AgBi6S9 (C2/m): theory against experiment

Volume: calculated: r2SCAN+rVV10 25.09 Å³/atom | expt.: 25.48 Å³/atom (diffraction)